DFT results

In the lab, unstrained C (P63/mmc) shows a volume of 5.66 Å³/atom (diffraction). With DFT (PBEsol), we obtain for lonsdaleite (carbon) ((0001) in-plane biaxial strain of +2%) a cell volume per atom of 5.8 Å³ per atom. Calculations on ordered CoGe0.5Si0.5 (P4/mmm) with PET-OMat-S (machine-learned potential) yield a cell volume per atom of 11.7 Å³ per atom. With PBEsol+D3(BJ), we obtain for ordered Cd0.5Zn0.5Te (P-4m2) (-0.8% [001] uniaxial strain) a cell volume per atom of 29.7 Å³ per atom. Experimentally, Bi (R-3m) has a volume of 34.99 Å³/atom (4 K, diffraction). With RPBE+D3, we obtain for simple cubic bismuth a cell volume per atom of 34.5 Å³ per atom. When KMnF3 (Pm-3m) is measured, the volume is 14.70 Å³/atom (298 K, diffraction). With DFT (PBEsol), we obtain for cubic potassium manganese trifluoride a cell volume per atom of 14.4 Å³ per atom. With MACE-MPA-0 (machine-learned potential), we obtain for Ge3Si2C (Imm2) (pressure: 5 GPa) (remark: doubtful: it relaxed to a cell whose proportions differ from the given one's by over 8%) a cell volume per atom of 17.0 Å³ per atom. Calculations on Al2GaAs3 (P3m1) with DFT (LDA) yield a cell volume per atom of 22.3 Å³ per atom. With GFN1-xTB (tight binding), we obtain for TiVCN (P4/mmm) (+1% [001] uniaxial strain) a cell volume per atom of 8.8 Å³ per atom. Calculations on InPtLaSi2 (Pmm2) with DFT (PBE) yield a cell volume per atom of 20.6 Å³ per atom. With DFT (PBE), we obtain for TiLa2PbO6 (R-3) a cell volume per atom of 15.4 Å³ per atom. As measured, InBi (P4/nmm) has a volume of 29.88 Å³/atom (diffraction). With MACE-MPA-0 (machine-learned potential), we obtain for indium bismuthide (P63/mmc) (remark: doubtful: it relaxed to a cell whose proportions differ from the given one's by over 8%) a cell volume per atom of 31.8 Å³ per atom. Calculations on BaTeSe (Fmmm) (+1% biaxial strain in the (010) plane) with vdW-DF yield a cell volume per atom of 39.3 Å³ per atom. Calculations on Cd3ZnS3Se (Pm) (+0.75% uniaxial strain along [010]) with Stillinger-Weber (force field) yield a cell volume per atom of 24.4 Å³ per atom. With DFT (LDA), we obtain for CaRb2H2Cl2 (P4/mmm) a cell volume per atom of 26.5 Å³ per atom. Calculations on Pd2Ni2GeSi3 (Pm) (+1% biaxial strain in the (001) plane) with DFT (PBEsol) yield a cell volume per atom of 13.7 Å³ per atom. In experiments on CdIn2S4 (Fd-3m), the volume is 22.48 Å³/atom (diffraction). Calculations on CdIn2S4 (I-4) with vdW-DF-cx yield a cell volume per atom of 25.0 Å³ per atom.